Simulation summary

With r2SCAN+rVV10, we obtain for orthorhombic Rb$_{3}$SbSe$_{4}$ (Pnma) an energy of formation of -1.03 eV/atom.

With r2SCAN+rVV10, we obtain for half-Heusler TiPdSn (F$\bar{4}$3m) an energy of formation of -0.64 eV/atom.

With DFT (r2SCAN), we obtain for tetragonal KMn$_{6}$O$_{12}$ (I4/m) an energy of formation of -2.09 eV/atom.

Calculations on orthorhombic Ho$_{6}$HgSe$_{4}$ (Cmcm) with r2SCAN+rVV10 yield an energy of formation of -1.60 eV/atom.

Calculations on monoclinic V$_{12}$O$_{29}$ (Pm) with r2SCAN+U yield an energy of formation of -2.30 eV/atom.

With hybrid DFT (HSE06), we obtain for B3 CaTe an energy of formation of -1.59 eV/atom. Experimentally, CaTe (NaCl type, Fm-3m) has a formation enthalpy of -65 kcal/mol (298 K).

Calculations on trigonal La$_{3}$Bi$_{2}$Se (P$\bar{3}$m1) with r2SCAN+rVV10 yield an energy of formation of -1.61 eV/atom.

With r2SCAN+U, we obtain for CuGaO3 (C2/m) an energy of formation of -1.18 eV/atom.

With hybrid DFT (HSE06), we obtain for orthorhombic BaZnOS (Cmcm) an energy of formation of -1.93 eV/atom.

Calculations on triclinic Al$_{2}$Ge$_{4}$O$_{10}$(O$_{2}$) (P$\bar{1}$) with r2SCAN+rVV10 yield an energy of formation of -2.07 eV/atom.

With DFT (r2SCAN), we obtain for Sr4MnAs4 (P42/nmc) an energy of formation of -1.15 eV/atom.

With DFT (r2SCAN), we obtain for hexagonal Sc$_{6}$RhTe$_{2}$ (P$\bar{6}$2m) an energy of formation of -0.87 eV/atom.

Calculations on orthorhombic PtSi with DFT (r2SCAN) yield an energy of formation of -0.69 eV/atom. As measured, it has a formation enthalpy of -120 kJ/mol (298.15 K).

With DFT (r2SCAN), we obtain for TaWB (P4/mbm) an energy of formation of -0.48 eV/atom.

Calculations on tetragonal FeIrO$_{4}$ (I4$_{1}$md) with DFT (r2SCAN) yield an energy of formation of -1.18 eV/atom.

With rev-vdW-DF2, we obtain for Al2Te5 (C2/m) an energy of formation of -0.32 eV/atom.

Calculations on cubic PtIn$_{6}$Ga$_{2}$O$_{8}$ (Fm$\bar{3}$m) with DFT (r2SCAN) yield an energy of formation of -1.67 eV/atom.

With DFT (r2SCAN), we obtain for rock-salt HfB (Fm$\bar{3}$m) an energy of formation of -0.47 eV/atom. As measured, HfB (phase not stated) has a formation enthalpy of -47 kcal/mol (298 K).

With r2SCAN+rVV10, we obtain for MgO (Fm-3m) an energy of formation of -3.03 eV/atom. As measured, it has a formation enthalpy of -601.7 kJ/mol (NaCl type, 298 K).

Calculations on hexagonal Ba$_{3}$O (P6$_{3}$/mcm) with DFT (r2SCAN) yield an energy of formation of -1.32 eV/atom.

With DFT (PBEsol), we obtain for orthorhombic ordered In$_{0.5}$GaAl$_{0.5}$O$_{3}$ (Pna2$_{1}$) an energy of formation of -2.12 eV/atom.

With DFT (r2SCAN), we obtain for BaPd2In (Pmmn) an energy of formation of -0.70 eV/atom.

Calculations on tetragonal MnPt$_{12}$Sn$_{3}$ (P4/mmm) with DFT (r2SCAN) yield an energy of formation of -0.42 eV/atom.

With r2SCAN+U, we obtain for double perovskite Ca$_{2}$NiWO$_{6}$ an energy of formation of -2.63 eV/atom.

Calculations on orthorhombic MnCoB$_{3}$ (Cmcm) with DFT (r2SCAN) yield an energy of formation of -0.29 eV/atom.

Calculations on orthorhombic CsLa$_{2}$AgS$_{4}$ (Cmcm) with r2SCAN+rVV10 yield an energy of formation of -1.93 eV/atom.

Calculations on rhombohedral CdSbP (R3m) with rev-vdW-DF2 yield an energy of formation of 0.14 eV/atom.

With r2SCANh, we obtain for monoclinic LuMoO$_{4}$ (C2/c) an energy of formation of -2.90 eV/atom.

Calculations on NdPd2Sn2 (P4/nmm) with DFT (r2SCAN) yield an energy of formation of -0.81 eV/atom.

Calculations on trigonal La$_{3}$P$_{2}$Te (P$\bar{3}$m1) with DFT (r2SCAN) yield an energy of formation of -1.90 eV/atom.

With r2SCAN+D4, we obtain for triclinic As$_{2}$OS$_{2}$ (P$\bar{1}$) an energy of formation of -0.48 eV/atom.

Calculations on hexagonal CaGa$_{12}$O$_{19}$ (P6$_{3}$mc) with DFT (r2SCAN) yield an energy of formation of -2.15 eV/atom.